DFT results

DFT (PBE) predicts that Ca3SbO (Pm-3m) has a formation energy from the elements of -1.61 eV per atom.

r2SCAN meta-GGA predicts that B2MoP4 (No. 186) has a formation energy from the elements of -0.48 eV per atom.

r2SCAN+rVV10 gives CsHf3N5Zr (No. 160) a formation energy from the elements of -1.73 eV per atom.

r2SCAN meta-GGA predicts that CsH3Li2 (No. 63) has a formation energy from the elements of -0.37 eV per atom.

r2SCAN meta-GGA gives O4Rb3V (No. 59) a formation energy from the elements of -2.34 eV per atom.

r2SCAN+rVV10 predicts that ThAl4C4 (I4/m) has a formation energy from the elements of -0.35 eV per atom.

r2SCAN meta-GGA gives HfLaN2 (No. 166) a formation energy from the elements of -1.78 eV per atom.

r2SCAN meta-GGA predicts that ordered RuGe0.5Si0.5 (No. 225) has a formation energy from the elements of -0.40 eV per atom.

r2SCAN meta-GGA gives Al5Hf2 (No. 63) a formation energy from the elements of -0.44 eV per atom.

r2SCAN+rVV10 predicts that BiITe (No. 156) has a formation energy from the elements of -0.41 eV per atom. When BiITe (P3m1) is measured, the formation enthalpy is -82.58 kJ/mol (298 K, EMF data of Aliev and Babanly 2008).

r2SCAN meta-GGA predicts that rock-salt CsH has a formation energy from the elements of -0.26 eV per atom. In the lab, CsH (Fm-3m) shows a formation enthalpy of -49.9 kJ/mol (NaCl type, 298 K).

r2SCAN+rVV10 gives BaLa3Te4 (Pm-3m) a formation energy from the elements of -1.85 eV per atom.

r2SCAN meta-GGA predicts that DyMgSi (No. 62) has a formation energy from the elements of -0.59 eV per atom.

r2SCAN meta-GGA predicts that Bi2Ni9Sn2 (No. 107) has a formation energy from the elements of -0.03 eV per atom.

r2SCAN+rVV10 predicts that 3R-CNb2S2 has a formation energy from the elements of -1.02 eV per atom.

r2SCAN meta-GGA gives CdSmSn (No. 189) a formation energy from the elements of -0.57 eV per atom.

HSE06+D3 predicts that CuI2Tl (No. 140) has a formation energy from the elements of -0.46 eV per atom.

r2SCAN meta-GGA gives YNi4Cu (P-6m2) a formation energy from the elements of -0.27 eV per atom.

r2SCAN meta-GGA gives CaGe3Th (No. 59) a formation energy from the elements of -0.68 eV per atom.

r2SCAN meta-GGA gives AcAl2 (P4/nmm) a formation energy from the elements of -0.38 eV per atom.

HSE06+D3 predicts that CdSc2Se4 (No. 227) has a formation energy from the elements of -1.62 eV per atom.

r2SCAN meta-GGA gives CuLaPb (No. 186) a formation energy from the elements of -0.54 eV per atom.

r2SCAN+rVV10 gives MgSi2Yb2 (No. 127) a formation energy from the elements of -0.62 eV per atom.

r2SCAN+rVV10 gives Cu2I3Li (No. 156) a formation energy from the elements of -0.55 eV per atom.